Formula	Symmetry	Case	Method	Remark	Result	experiment
BrIO₈Rb₂	I-4m2	-	TPSS	-	electron effective mass 0.77 m_e	-
Ru₃Ta₂V	P6₃/mmc	-	r2SCAN	-	DOS within ~0.4 eV of EF 1.004 states/eV per atom	-
CsRbSeTe	P3m1	-	PET-OMat-S (machine-learned potential)	without LO-TO splitting	highest Γ-point phonon frequency 211 cm^-1	-
NbSiV₂	Ama2	under biaxial strain of +0.5% in the (100) plane	r2SCAN	-	mean atomic volume 14 A^3/atom	-
NpSi₃	P4/mmm	under biaxial strain of +0.8% in the (001) plane	r2SCAN	-	net magnetic moment μ 0.0 μB/atom	-
CsLaS₂	P6₃/mmc	-	HSE06	-	enthalpy of formation -2.1 eV atom⁻¹	-
AlLa₂Si	Amm2	-	PET-OMat-S (machine-learned potential)	-	min. optical phonon freq. at Γ (imag. as negative) 77.13 cm^-1	-
Na₂PbS₄Zn₂	C2/m	-	SevenNet-l3i5 (machine-learned potential)	-	mean atomic volume 24 A^3/atom	-
Cu₃Ru₂Y	P6/mmm	-	PBEsol	-	min. optical phonon freq. at Γ (imag. as negative) 27.82 cm^-1	-
RbKHgSb	P63mc	-	PET-OMAD-S (machine-learned potential)	without LO-TO splitting	highest Γ-point phonon frequency 105 cm^-1	-
Ga₃In₅P₈	C2/m	-	PBEsol	-	enthalpy of formation 0.0 eV atom⁻¹	-
Fe3Ni7	C2/m	+4.5% biaxial strain in the (001) plane, other dimensions held	PBEsol	-	net magnetic moment μ 1.3 μB/atom	unstrained Fe0.3Ni0.7 (alloy, Fm-3m): saturation moment per atom = 1.26 μB (magnetisation)
Cl₂N₃SSeTi	P-1	-	rev-vdW-DF2	-	mean atomic volume 19 A^3/atom	-
HfN₄ScZr₂	P2/m	-	SevenNet-l3i5 (machine-learned potential)	-	enthalpy of formation -1.8 eV atom⁻¹	-
Al₂SSe₂	I4₁md	-	MGGAC	-	hole eff. mass (directional harmonic avg.) 0.630 m_e	-
Co₂Fe₉Mn	P4/mmm	-	r2SCAN	-	net magnetic moment μ 2.6 μB/atom	-